[HSE06] WPd2Ag (P4/mmm, No. 123), (001)-plane biaxial strain: -0.75% (remark: without LO-TO splitting): highest Γ-point phonon frequency = 216 cm^-1
[PET-OMat-S (machine-learned potential)] CaMoSe4 (I41/a, No. 88), lattice fixed to that of SrMoSe4 (remark: without LO-TO splitting): highest Γ-point phonon frequency = 326 cm^-1
[SCAN+rVV10] VTiRh6 (P4/mmm): average DOS within approximately ±0.2 eV of the Fermi level = 0.603 states/eV per atom
[PBEsol] CaRhGe3 (I4mm): basal-plane ρλ = 20.29 10⁻¹⁶ Ω m², product of resistivity and electron mean free path along the c direction = 13.71 10⁻¹⁶ Ω m², Poisson's ratio from the Hill-averaged bulk and shear moduli = 0.346, polycrystalline longitudinal elastic wave velocity vl = 4.655 km/s, transverse elastic wave velocity in the polycrystal = 2.259 km/s, θD^el = 283.1 K
[SevenNet-l3i5 (machine-learned potential)] YHfNi4Ga2 (P-6m2, No. 187): bulk modulus = 131 GPa
[rVV10] AgI (P-3m1, No. 164): volume = 32.8 Å^3/atom [lab value: AgI (P6mm): volume 34.45 Å³/atom (diffraction)]
[PBEsol] InGaZnO4 (R3m, No. 160), uniaxial strain ε = -0.75% along [1-100]: elastic strain energy = 0.321 meV atom⁻¹, uniaxial tensile stress (negative in compression) = -1.165 GPa
[PBEsol] HfZrNb2Ge2 (I4mm, No. 107): C33 = 319.7 GPa, C44 = 79.70 GPa, Poisson's ratio from the Hill-averaged bulk and shear moduli = 0.320
[PET-OMat-S (machine-learned potential)] ordered PbSe0.6Te0.4 (Immm, No. 71): softest optical mode frequency at q = 0 (negative if unstable) = -33.73 cm^-1
[r2SCAN] TlAlPAs (R3m, No. 160): mass per unit volume = 5.575 g cm⁻³, avg. NN distance rNN = 2.483 Å, lattice constant a = 4.140 Å, unit-cell parameter c = 40.60 Å, ⟨d⟩ from the Tl site to its 4 NNs = 2.592 Å
[HSE06] TiAgZnGa (Pmmm, No. 47) (remark: doubtful: it includes the strain energy of another functional's geometry): heat of formation = -0.18 eV/atom
[r2SCAN] SrYRu2Ge2 (P4mm, No. 99), lattice fixed to that of SrCaRu2Ge2: intrinsic resistivity at 300 K = 94.8 micro-ohm cm
[r2SCAN] Mg3PbSe4 (Pmmm, No. 47): theoretical band gap = 0.90 eV
[r2SCAN] ScAl5N6 (P3m1, No. 156): heat of formation = -1.62 eV/atom
[HSE06] Sr5CdO6 (C2/m, No. 12): theoretical smallest direct gap = 4.201 eV
[AM05] Nb2CuCS2 (P3m1, No. 156), at 2.5 GPa: average DOS within approximately ±0.2 eV of the Fermi level = 0.277 states/eV per atom